Calculated properties

Ca1 In2 O6 Sn1 [No. 146], neutral hydrogen interstitial defect, 30-atom supercell by DFT-PBEsol -> calculated largest Eg near the Fermi energy 1.498 eV, calculated energy gap between occupied and unoccupied states 0.000 eV
C9 Li5 O10 P1 [No. 8], middle dopant–dopant configuration by DFT-HSE06 -> calculated largest Eg near the Fermi energy 3.091 eV, calculated energy gap between occupied and unoccupied states 3.091 eV, binding energy Eb of the defect pair (negative for attraction) -1.419 eV
Bi1 O5 Sr1 V1 [No. 2], chlorine substitutional on oxygen (site 3 of 5), substitution level 1/20 by DD-r2SCANH (remark: doubtful) -> calculated largest Eg near the Fermi energy 2.684 eV
BaMoO4 [I41/amd] by RS-DDH -> calculated largest Eg near the Fermi energy 7.014 eV, calculated energy gap between occupied and unoccupied states 7.014 eV [experimental value: BaMoO4 (scheelite, I41/a): optical gap = 4.5 eV (powder, ball-milled 5 h at 500 rpm, crystallite size 24 nm, UV-Vis absorption)]
Al2 Ga4 N5 P1 [No. 146], carbon substitutional on nitrogen (site 3 of 3), substitution level 1/10 by N12-SX (remark: doubtful) -> calculated largest Eg near the Fermi energy 2.500 eV, total spin moment ms of the cell 0.000 Bohr magnetons, largest local spin magnetic moment μ_spin 0.000 Bohr magnetons
Au1 Na3 O2 [No. 136] by DFT-HSE06 -> calculated largest Eg near the Fermi energy 3.068 eV, calculated energy gap between occupied and unoccupied states 3.068 eV
Al1 Ga3 N4 [No. 156], carbon substitutional on nitrogen (site 8 of 8), doped with 4.17% carbon by PBEsol0 (remark: doubtful: a hybrid seldom loses a moment, so this one has probably kept a false state from its start) -> calculated largest Eg near the Fermi energy 3.288 eV, calculated energy gap between occupied and unoccupied states 0.000 eV, total spin moment ms of the cell 0.000 Bohr magnetons, largest local spin magnetic moment μ_spin 0.000 Bohr magnetons [experimental value: Al0.25Ga0.75N (alloy): optical gap = 4.2 eV (film, nanostructure, 10 K, approximate absorption edge, waveguide layer in GaN quantum dot heterostructure, photoluminescence excitation)]
Cu2 O2 Sr1 [No. 141] by DFT-HSE06 -> calculated largest Eg near the Fermi energy 3.225 eV, calculated energy gap between occupied and unoccupied states 3.225 eV [experimental value: band gap = 3.3 eV (298 K)]
Bi2Ti4O11 [C2/m] by LDA+U -> calculated largest Eg near the Fermi energy 2.385 eV, calculated energy gap between occupied and unoccupied states 2.385 eV [experimental value: Bi2Ti4O11 (monoclinic, C2/c): optical gap = 3.24 eV (powder, UV-Vis diffuse reflectance)]
Bi1 La3 O7 [No. 63], barium substitutional on lanthanum (7-fold site), substitution level 1/12 by r2SCAN+D3(BJ) (remark: doubtful) -> calculated largest Eg near the Fermi energy 1.333 eV
RaAlO6I [P312], neutral O interstitial, 27-atom cell by DFT-HSE06 (remark: doubtful: the cell's symmetry or starting geometry may have kept it from a lower structure) -> calculated largest Eg near the Fermi energy 2.048 eV, calculated energy gap between occupied and unoccupied states 1.627 eV, total spin moment ms of the cell 2 Bohr magnetons, largest local spin magnetic moment μ_spin 1.431 Bohr magnetons
Fr4TiSe4 [I-42m] by DFT-HSE06 -> calculated largest Eg near the Fermi energy 3.074 eV, calculated energy gap between occupied and unoccupied states 3.074 eV
Bi1 Cd2 O6 Y1 [No. 146], neutral bismuth-site vacancy, 40-atom supercell by M05-2X -> calculated largest Eg near the Fermi energy 4.444 eV, calculated energy gap between occupied and unoccupied states 4.444 eV, total spin moment ms of the cell 5 Bohr magnetons, largest local spin magnetic moment μ_spin 0.734 Bohr magnetons
Sr5Bi2O2 [P4/mmm], S substituting for O, 1 in 8 by optB88-vdW -> calculated largest Eg near the Fermi energy 0.809 eV, calculated energy gap between occupied and unoccupied states 0.809 eV
Cd3 Mg1 Te4 [No. 215], sulfur substitutional on tellurium, substitution level 1/16 by DFT-HSE06 -> calculated largest Eg near the Fermi energy 1.945 eV, calculated energy gap between occupied and unoccupied states 1.945 eV
post-perovskite magnesium metasilicate by AM05 -> calculated largest Eg near the Fermi energy 5.039 eV, calculated energy gap between occupied and unoccupied states 5.039 eV [experimental value: MgSiO3 (enstatite, Pbca): band gap = 8.8 eV (300 K, normal-incidence specular reflectance)]
tetragonal sodium aluminum hydride by DFT-HSE06 -> calculated largest Eg near the Fermi energy 5.804 eV, calculated energy gap between occupied and unoccupied states 5.804 eV
zirconium germanate [No. 15] by DFT-r2SCAN -> calculated largest Eg near the Fermi energy 4.538 eV, calculated energy gap between occupied and unoccupied states 4.538 eV
As2 Se1 Zn4 [No. 63] by DFT-HSE06 -> calculated largest Eg near the Fermi energy 1.125 eV, calculated energy gap between occupied and unoccupied states 1.125 eV
cubic double perovskite strontium aluminum tantalate, copper substitutional on tantalum, doped with 25% copper by HISS -> calculated largest Eg near the Fermi energy 4.283 eV, calculated energy gap between occupied and unoccupied states 1.770 eV
Hf1 O4 V1 [No. 12] by DFT-PBEsol -> calculated largest Eg near the Fermi energy 2.223 eV, calculated energy gap between occupied and unoccupied states 0.251 eV
Br6 Ca1 Cs1 Sb1 [No. 149], arsenic substitutional on antimony, doped with 16.7% arsenic by DFT (LDA) (remark: doubtful: it relaxed to a cell whose proportions differ from the given one's by over 8%) -> calculated largest Eg near the Fermi energy 2.682 eV, calculated energy gap between occupied and unoccupied states 2.682 eV
orthorhombic perovskite yttrium scandate by TM -> calculated largest Eg near the Fermi energy 4.639 eV, calculated energy gap between occupied and unoccupied states 4.639 eV [experimental value: YScO3 (phase not stated): band gap = 5.8 eV (film, co-sputtered on Ge)]
cubic magnesium peroxide, beryllium substitutional on oxygen, doped with 12.5% beryllium by r2SCAN0 -> calculated largest Eg near the Fermi energy 4.553 eV, calculated energy gap between occupied and unoccupied states 4.553 eV [experimental value: MgO2 (Pa-3): optical gap = 4.41 eV (nanostructure, UV-Vis absorption)]
CaV2O6 [C2/m], Pb substituting for V, 1 in 6 by DFT-r2SCAN -> calculated largest Eg near the Fermi energy 1.476 eV, calculated energy gap between occupied and unoccupied states 1.247 eV
Cd4 Ge1 O16 Sn5 [No. 2], neutral oxygen-site vacancy (site 5 of 8), 26-atom supercell by DFT-HSE06 -> calculated largest Eg near the Fermi energy 1.884 eV, calculated energy gap between occupied and unoccupied states 1.884 eV
hafnium silicate [No. 141], copper substitutional on hafnium, substitution level 1/8 by DD-r2SCANH (remark: doubtful: the run may have ended in a false, metastable or unconverged electronic or spin state) -> calculated largest Eg near the Fermi energy 4.511 eV, calculated energy gap between occupied and unoccupied states 1.707 eV, total spin moment ms of the cell 1 Bohr magnetons, largest local spin magnetic moment μ_spin 1.194 Bohr magnetons [experimental value: undoped HfSiO4 (amorphous): band gap = 6.0 eV]
BeZnTe2 [P3m1] by r2SCAN+rVV10 -> calculated largest Eg near the Fermi energy 2.093 eV, calculated energy gap between occupied and unoccupied states 2.093 eV
Zn4SSe3 [I-42m], Br substituting for Se (site 2 of 2), 1 in 12 by DFT-HSE06 -> calculated largest Eg near the Fermi energy 2.456 eV, calculated energy gap between occupied and unoccupied states 0.000 eV
stannite-type Cu2ZnSiTe4, indium substitutional on silicon, substitution level 1/4 by DFT-HSE06 -> calculated largest Eg near the Fermi energy 0.790 eV, calculated energy gap between occupied and unoccupied states 0.000 eV [experimental value: undoped Cu2ZnSiTe4 (stannite, I-42m): band gap = 1.47 eV (300 K, direct)]
In2 P1 Sb1 [No. 6] by DFT-HSE06 -> calculated largest Eg near the Fermi energy 0.307 eV, calculated energy gap between occupied and unoccupied states 0.307 eV
Cl2 H4 O2 V1 [No. 12], bromine substitutional on chlorine, substitution level 1/10 by DFT (LDA) (remark: not the ground state) -> calculated largest Eg near the Fermi energy 0.652 eV, calculated energy gap between occupied and unoccupied states 0.652 eV